trigonal ZrSiC₂ (P3m1, no. 156); DFT (PBE); effective mass of electrons: 0.51 m₀
BiSb₃Te₆, nanosheet; DFT-LDA; calculated E_g: 0.7 eV
tetragonal TaWO₄ (P4̄2₁m, no. 113), uniaxial [100] strain of -3%; DFT (r2SCAN); D(E) averaged from about 0.4 eV below to about 0.4 eV above E_F: 0.335 states/eV per atom; E_strain: 5.466 meV per atom; uniaxial stress (tension positive): -4.694 GPa
rhombohedral InGaO₃ (R32, no. 155), +1.2% isotropic strain within the (0001) plane; RPBE; calculated minimum direct energy gap: 1.189 eV; vs experiment: unstrained InGaO3 (β-Ga2O3 type, C2/m): band gap = 3.3 eV (approximate)
cubic K₂AgInBr₆ (Fm3̄m, no. 225); DFT (PBEsol); average volume per atom: 32 Å³ per atom
monoclinic KNaH₂Te₂ (Pm, no. 6), uniaxial [010] strain of +2.4%; WC; average volume per atom: 26 Å³ per atom
hexagonal Fe₂SbTe (P6̄m2, no. 187), uniaxial [0001] strain of +1.6%; hybrid DFT (HSE06); magnetic moment: 1.1 μB/atom
ScYAl2O6 (P-3m1), -1% biaxial strain in the (0001) plane; GLLB-SC; harmonic average of the effective mass of holes over crystal directions: 1.297 m₀
trigonal Ga₂SiTe (P3m1, no. 156); PBE+D3(BJ); average volume per atom: 26 Å³ per atom
Ga2SeS (P3m1), +3% uniaxial strain along [1-100]; PBE+D3(BJ); effective mass of electrons: 0.15 m₀
tetragonal In₂TeSe (P4/mmm, no. 123), under an applied pressure of 6 GPa; DFT-LDA; average volume per atom: 23 Å³ per atom
ilmenite-type MnSnO₃, under an applied pressure of 9 GPa; rigid-ion Morse (force field); average volume per atom: 11 Å³ per atom; vs experiment: MnSnO3 (R-3) at ambient pressure: volume = 12.02 Å³/atom (diffraction)
orthorhombic Sr₂MnO₃ (Immm, no. 71); DFT (PBE); crystal density: 5.101 g/cc; mean nearest-neighbor separation: 2.153 angstrom; unit-cell parameter a: 3.628 angstrom; b-axis length: 3.916 angstrom; cell length c: 12.75 angstrom; ⟨d⟩ from the Mn site to its 4 NNs: 1.962 angstrom
ErS (Fm-3m), +2.4% uniaxial strain along [001]; DFT (r2SCAN) (remark: not the ground state; doubtful: the cells may be in different spin or electronic states, so their differences needn't come from the stated change); average volume per atom: 22 Å³ per atom; vs experiment: unstrained ErS (Fm-3m): volume = 20.15 Å³/atom (diffraction)
HgBiAlTe4 (I-4); PET-OMAD-S (machine-learned potential); minimum optical phonon frequency ω_min at the Γ point (imaginary modes negative): 28.84 1/cm
TaSi5C5Sn (P3), -3% uniaxial strain along [11-20]; DFT (PBEsol); D(E) averaged from about 0.4 eV below to about 0.4 eV above E_F: 0.235 states/eV per atom